DFT results

## MgScGaO4 (space group R3m)
DFT-HSE06 results
calculated electronic band gap: 4.97 eV

## monoclinic WNbS2Te2 (space group Cm), sheet, 1-layer
rev-vdW-DF2 results
calculated electronic band gap: 0.00 eV

## monoclinic K2CsCl3 (space group C2/m)
HSE06@PBE results
calculated electronic band gap: 6.55 eV

## 4H-tin disulfide (space group P63mc), sheet, 3L
GLLB-SC results
calculated electronic band gap: 2.52 eV
lab value: bulk SnS2 (4-layer polytype, P63mc): band gap 2.22 eV (optical absorption)

## Mo (space group Im-3m), (110) surface, 4.4 Å film
DFT-PBE results
calculated electronic band gap: 0.00 eV
lab value: bulk Mo (Im-3m): band gap 0 eV (a metal, no gap)

## (11-20)-oriented rhombohedral Al4InP3As2 surface (space group R3m), 4.0 Å thick film
LAK results
calculated electronic band gap: 2.56 eV

## triclinic Sn2SiGeSe8 (space group P-1)
DFT-PBEsol results
calculated electronic band gap: 0.00 eV

## FeB-type TiSi (space group Pnma), (001) surface, 7.5 Å film
AM05 results
calculated electronic band gap: 0.00 eV
lab value: bulk TiSi (Pnma): band gap 0 eV (metallic, no gap)

## In5AlAs2Sb4 (space group Pm)
PBE+D3 results
calculated electronic band gap: 0.00 eV

## SnSrP, (001) film, slab thickness of about 9 Å, surface indexed in the ordered cell
HSEsol results
calculated electronic band gap: 0.00 eV

## (010)-oriented monoclinic NbTi5 surface (space group Cm), 8.5 Å thick film
optB88-vdW results
calculated electronic band gap: 0.00 eV

## GaInN2, (11-20) film, approximately 8 Å thick, indexed in the ordered unit cell, with Sc on the outermost In sites
DFT-PBEsol results
calculated electronic band gap: 1.40 eV